First-principles data

crystal, space group, system, method, result, lab value
Mn4Co11Ge5, "R-3m, #166", -, DFT (PBE), largest local magnetic moment (spin contribution) 3.080 μB, -
chromium triiodide, -, two-dimensional crystal, HSEsol, largest local magnetic moment (spin contribution) 3.156 μB, -
Lu2MnS4, Fd-3m, -, DFT (PBEsol), largest local magnetic moment (spin contribution) 4.218 μB, -
La2ZrCo10Ni6, "R3m, #160", -, DFT (PBE), largest local magnetic moment (spin contribution) 1.450 μB, -
CdCl2-type nickel chloride, -, -2% biaxial strain in the (0001) plane, r2SCAN+rVV10, "largest local magnetic moment (spin contribution) 1.553 μB; energy relative to the unstrained structure 7.248 meV/atom; average in-plane normal stress (+ tensile, − compressive) -2.808 GPa", "unstrained NiCl2 (CdCl2 type, R-3m): ordered moment 2.11 μB (for Ni)"
MnSbSe2I, "C2/m, #12", +3% biaxial strain in the (001) plane, DFT (PBE), "largest local magnetic moment (spin contribution) 4.326 μB; energy relative to the unstrained structure 8.762 meV/atom; average in-plane normal stress (+ tensile, − compressive) 1.609 GPa", -
Rb2MnTe2, "Ibam, #72", -, DFT (PBE), largest local magnetic moment (spin contribution) 4.222 μB, -
Mn5NiSb5As4, P4/n, -, DFT (PBE), largest local magnetic moment (spin contribution) 3.090 μB, -
KFeSe2, C2/c, +1.5% biaxial strain in the (001) plane, DFT-LDA, largest local magnetic moment (spin contribution) 2.522 μB; hole eff. mass (directional harmonic avg.) 0.959 m0, "unstrained KFeSe2 (C2/c): ordered moment 3 μB (powder, for Fe, neutron diffraction)"
CdV3PbO9, "Cc, #9", -, PBE+U, largest local magnetic moment (spin contribution) 1.030 μB, -
manganese metagermanate, "R3c, #161", "-3.6% biaxial strain in the (0001) plane, other dimensions held", RPBE, largest local magnetic moment (spin contribution) 4.390 μB, "unstrained MnGeO3 (orthopyroxene (enstatite type), Pbca): ordered moment 4.27 μB (for Mn, 4.2 K, first Mn sublattice, neutron diffraction)"
LiSrEuPb3, "Fmmm, #69", -, PBE+U, largest local magnetic moment (spin contribution) 6.760 μB, -
Lu5Ni19B6, "P6/mmm, #191", -, DFT (PBE), largest local magnetic moment (spin contribution) 0.000 μB, -
GdYN2, "P-6m2, #187", -, DFT (PBE), largest local magnetic moment (spin contribution) 6.994 μB, -
GdWFe11, "Imm2, #44", -, PBE+U, largest local magnetic moment (spin contribution) 7.050 μB, -
LiZnVF6, "P4_2nm, #102", -, r2SCAN meta-GGA, largest local magnetic moment (spin contribution) 1.860 μB, -